monoclinic sodium manganese silicate (Na<sub>2</sub>MnSiO<sub>4</sub>) (Pc) by r²SCAN+U and HSE06 => high-frequency dielectric constant 2.57, ionic dielectric constant 3.06, index of refraction 1.60, birefringence magnitude 0.021, reflectance in the transparent region below the gap 0.054, optical polarizability 8.59 Å³ per formula unit
Mg2TeSe (P3m1) by hybrid DFT (HSE06) => high-frequency dielectric constant 4.68, index of refraction 2.16, birefringence magnitude 0.023, reflectance in the transparent region below the gap 0.135, optical polarizability 15.6 Å³ per formula unit
orthorhombic BaB<sub>2</sub>S<sub>3</sub>O<sub>13</sub> (Pnma) by DFT (r2SCAN) => high-frequency dielectric constant 2.49, ionic dielectric constant 3.07, index of refraction 1.58, birefringence magnitude 0.028, reflectance in the transparent region below the gap 0.050, optical polarizability 19.0 Å³ per formula unit
melilite-type MgBa<sub>2</sub>Ge<sub>2</sub>O<sub>7</sub> by DFT (r2SCAN) => high-frequency dielectric constant 2.99, ionic dielectric constant 5.49, index of refraction 1.73, birefringence magnitude 0.039, reflectance in the transparent region below the gap 0.071, optical polarizability 18.6 Å³ per formula unit
orthorhombic Ba<sub>2</sub>Cu<sub>2</sub>O<sub>5</sub> (barium copper oxide) (Pna2<sub>1</sub>) by DFT (r2SCAN) => high-frequency dielectric constant 5.14, ionic dielectric constant 6.20, index of refraction 2.27, birefringence magnitude 0.649, reflectance in the transparent region below the gap 0.150, optical polarizability 21.0 Å³ per formula unit
orthorhombic κ-gallium oxide by DFT (r2SCAN) => high-frequency dielectric constant 3.88, ionic dielectric constant 13.3, index of refraction 1.97, birefringence magnitude 0.026, reflectance in the transparent region below the gap 0.107, optical polarizability 5.94 Å³ per formula unit; vs experiment: Ga2O3 (C2/m): electronic permittivity = 3.61; Ga2O3 (Pna21): refractive index = 1.94 (film, 185 nm, at 633 nm, spectroscopic ellipsometry)
Li3NbO4 (Pmn21) by DFT (r2SCAN) => high-frequency dielectric constant 3.07, ionic dielectric constant 3.47, index of refraction 1.75, birefringence magnitude 0.061, reflectance in the transparent region below the gap 0.075, optical polarizability 8.70 Å³ per formula unit
rhombohedral K<sub>4</sub>HgP<sub>2</sub> (potassium mercury phosphide) (R-3m) by r²SCAN and r²SCAN+rVV10 => high-frequency dielectric constant 4.46, ionic dielectric constant 3.10, index of refraction 2.11, birefringence magnitude 0.474, reflectance in the transparent region below the gap 0.128, optical polarizability 31.3 Å³ per formula unit
monoclinic Sr<sub>2</sub>CaTaO<sub>6</sub> (strontium calcium tantalum oxide) (P2<sub>1</sub>/c) by hybrid DFT (HSE06) => high-frequency dielectric constant 10.6, index of refraction 3.26, birefringence magnitude 0.953, reflectance in the transparent region below the gap 0.282, optical polarizability 26.1 Å³ per formula unit
Sr2IrNbO6 (C2/m) by hybrid DFT (HSE06) => high-frequency dielectric constant 5.59, index of refraction 2.36, birefringence magnitude 0.015, reflectance in the transparent region below the gap 0.164, optical polarizability 18.2 Å³ per formula unit
rhombohedral LuBi<sub>3</sub>O<sub>6</sub> (lutetium bismuth oxide) (R-3) by DFT (r2SCAN) => high-frequency dielectric constant 5.21, ionic dielectric constant 28.6, index of refraction 2.28, birefringence magnitude 0.105, reflectance in the transparent region below the gap 0.153, optical polarizability 23.5 Å³ per formula unit
Ba2Sr(AsO4)2 (R-3m) by DFT (r2SCAN) (remark: has imaginary modes) => high-frequency dielectric constant 3.25, index of refraction 1.80, birefringence magnitude 0.026, reflectance in the transparent region below the gap 0.082, optical polarizability 20.3 Å³ per formula unit, highest LO frequency of the IR-active modes 932 cm⁻¹
tetragonal La<sub>2</sub>MgTe<sub>4</sub> (lanthanum magnesium telluride) (I-42d) by r²SCAN and r²SCAN+rVV10 (remark: has imaginary modes) => high-frequency dielectric constant 10.1, index of refraction 3.18, birefringence magnitude 0.011, reflectance in the transparent region below the gap 0.272, optical polarizability 39.5 Å³ per formula unit, highest LO frequency of the IR-active modes 214 cm⁻¹
monoclinic BaFe<sub>2</sub>P<sub>4</sub>O<sub>14</sub> (C2/c) by r²SCAN+U and HSE06 => high-frequency dielectric constant 3.07, ionic dielectric constant 8.02, index of refraction 1.75, birefringence magnitude 0.029, reflectance in the transparent region below the gap 0.075, optical polarizability 25.7 Å³ per formula unit
orthorhombic MgZn<sub>2</sub>CrN<sub>4</sub> (magnesium zinc chromium nitride) (Pmn2<sub>1</sub>) by DFT (r2SCAN) => high-frequency dielectric constant 7.69, ionic dielectric constant 7.49, index of refraction 2.77, birefringence magnitude 0.160, reflectance in the transparent region below the gap 0.221, optical polarizability 15.2 Å³ per formula unit
triclinic ScPSe<sub>2</sub>S<sub>2</sub> (P-1) by r²SCAN and r²SCAN+rVV10 => high-frequency dielectric constant 6.25, ionic dielectric constant 3.18, index of refraction 2.50, birefringence magnitude 0.478, reflectance in the transparent region below the gap 0.184, optical polarizability 21.6 Å³ per formula unit
orthorhombic Nb<sub>2</sub>Te<sub>3</sub>O<sub>11</sub> (P2<sub>1</sub>2<sub>1</sub>2) by DFT (r2SCAN) (remark: has imaginary modes) => high-frequency dielectric constant 4.49, index of refraction 2.12, birefringence magnitude 0.186, reflectance in the transparent region below the gap 0.129, optical polarizability 31.8 Å³ per formula unit, highest LO frequency of the IR-active modes 952 cm⁻¹
triclinic copper(II) triflate (CuC<sub>2</sub>S<sub>2</sub>O<sub>6</sub>F<sub>6</sub>) (P-1) by hybrid DFT (HSE06) => high-frequency dielectric constant 2.29, index of refraction 1.51, birefringence magnitude 0.064, reflectance in the transparent region below the gap 0.042, optical polarizability 14.9 Å³ per formula unit
hexagonal GeSi (P-6m2) by hybrid DFT (HSE06) => high-frequency dielectric constant 12.2, index of refraction 3.49, birefringence magnitude 0.163, reflectance in the transparent region below the gap 0.308, optical polarizability 8.03 Å³ per formula unit
monoclinic gold monosulfide (AuS) (C2/m) by r²SCAN and r²SCAN+rVV10 => high-frequency dielectric constant 11.0, ionic dielectric constant 0.64, index of refraction 3.32, birefringence magnitude 1.240, reflectance in the transparent region below the gap 0.289, optical polarizability 7.92 Å³ per formula unit
hexagonal Nd<sub>3</sub>NaGeS<sub>7</sub> (P6<sub>3</sub>) by DFT (r2SCAN) => high-frequency dielectric constant 6.48, ionic dielectric constant 8.94, index of refraction 2.54, birefringence magnitude 0.031, reflectance in the transparent region below the gap 0.190, optical polarizability 41.3 Å³ per formula unit
tetragonal TaVO<sub>4</sub> (tantalum vanadium oxide) (I4<sub>1</sub>md) by PBEsol+U => high-frequency dielectric constant 6.72, ionic dielectric constant 35.1, index of refraction 2.59, birefringence magnitude 0.029, reflectance in the transparent region below the gap 0.197, optical polarizability 10.4 Å³ per formula unit
tetragonal CsMnP (cesium manganese phosphide) (P4/nmm) by r²SCAN+rVV10 and HSE06 => high-frequency dielectric constant 6.98, ionic dielectric constant 3.36, index of refraction 2.64, birefringence magnitude 0.403, reflectance in the transparent region below the gap 0.203, optical polarizability 12.5 Å³ per formula unit
CsMnCl3·2H2O (Pcca) by hybrid DFT (HSE06) => high-frequency dielectric constant 2.62, index of refraction 1.62, birefringence magnitude 0.080, reflectance in the transparent region below the gap 0.056, optical polarizability 15.9 Å³ per formula unit